First-principles data

marcasite-type FeSe2 (Pnnm), +3% biaxial strain in the (010) plane by PET-OMAD-S (machine-learned potential) → atomic volume 16.7 A^3/atom [experiment: unstrained FeSe2 (Pnnm): volume = 16.61 Å³/atom (diffraction)]
As2MgO6 (P-31m, trigonal) by HSE06+BSE → refractive index at λ = 589 nm from the Bethe–Salpeter equation 1.923
CoMg2Zn3 (R-3m, rhombohedral) by PBEsol → elastic stiffness coefficient c33 203.7 GPa, elastic stiffness coefficient c44 60.04 GPa, Voigt-Reuss-Hill Poisson ratio ν_VRH 0.248, longitudinal sound speed in the polycrystalline material 5.512 km/s, polycrystalline transverse sound velocity 3.190 km/s, ΘD (elastic) 430.4 K
BiEu2Sb2 (Immm, orthorhombic) by r2SCAN (remark: without LO-TO splitting) → highest Γ-point phonon frequency 127 cm-1